InNbO4 (space group P2/c), ε_[010] = +1.5%, uniaxial
functional: HSE06
calculated E_gap: 4.8 eV

1T-Nb2CS2 (space group P-3m1), at 1.5 GPa
functional: optB86b-vdW
calculated E_gap: 0.0 eV
lab value: Nb2CS2 (MXene) at ambient pressure: band gap 0 eV (a metal, no gap)

CuTi4Al5 (space group P4/mmm), +2.25% shear, axes [001] and [110]
functional: HSE06
calculated E_gap: 0.0 eV

Hf3S3Se2Te (space group Cm)
functional: HSE06+D3(BJ)
calculated E_gap: 0.6 eV

Ni3In2Te2 (space group C2/m)
functional: PBEsol+DMFT
calculated E_gap: 0.0 eV

YCo2NiGa4 (space group R-3m), ε_[0001] = -1.5%, uniaxial
functional: HSE06
calculated E_gap: 0.0 eV

L10 NiFe (space group P4/mmm)
functional: M06-SX
calculated E_gap: 0.0 eV

ordered InTe0.25S0.75 (space group P2_1)
functional: B3LYP
calculated E_gap: 2.1 eV

inverse Heusler Fe2CoSi (space group F-43m), +3% biaxial strain parallel to (001)
functional: HSE06
calculated E_gap: 0.0 eV

1T-HfSe2, under uniaxial strain of +4.5% in the [1-100] direction, other dimensions fixed
functional: HSE06+D3
calculated E_gap: 1.3 eV
lab value: unstrained HfSe2 (P-3m1): band gap 1.1 eV

Ba3FeTa2O9 (space group P-3m1)
functional: r2SCAN
remark: doubtful: the run may have ended in a false, metastable or unconverged electronic or spin state
calculated E_gap: 0.0 eV

ordered PtS1.5Te0.5 (space group P-1)
functional: rev-vdW-DF2
calculated E_gap: 0.0 eV

Ag4CuIn3 (space group P3m1)
functional: HSE06
calculated E_gap: 0.0 eV

BAl4NAs4 (space group Imm2)
functional: r2SCAN
calculated E_gap: 0.0 eV

BaSnO3 (space group R-3), at 10 GPa
functional: r2SCAN
calculated E_gap: 3.7 eV
lab value: BaSnO3 (perovskite, Pm-3m) at ambient pressure: band gap 3.1 eV

Y6As5S (space group C2/m), +1% biaxial strain in the (001) plane
functional: r2SCAN
calculated E_gap: 0.0 eV

Al (space group Pm-3n)
functional: HSE06
calculated E_gap: 0.0 eV
lab value: Al (Fm-3m): band gap 0 eV (a metal, no gap)

Hf4GaSe8 (space group F-43m)
functional: HSE06
calculated E_gap: 0.0 eV

Nb2Mo2CN3 (space group P3m1), under uniaxial strain of +2.4% in the [0001] direction, other dimensions fixed
functional: BLYP
calculated E_gap: 0.0 eV

ordered SnS0.25Se1.5Te0.25 (space group P3m1), ε_[11-20] = +1.5%, uniaxial
functional: HSE06+D3(BJ)
calculated E_gap: 0.0 eV

Sn2CdO3 (space group Pmn2_1)
functional: LDA
calculated E_gap: 0.7 eV

BaCaBiBr (space group R-3m), ε_[1-100] = -3%, uniaxial
functional: HSE06
calculated E_gap: 2.4 eV

TaP2 (space group P6/mmm)
functional: HSE06
calculated E_gap: 0.0 eV

Mg2ZrGeN4 (space group P2/m)
functional: r2SCAN
calculated E_gap: 1.2 eV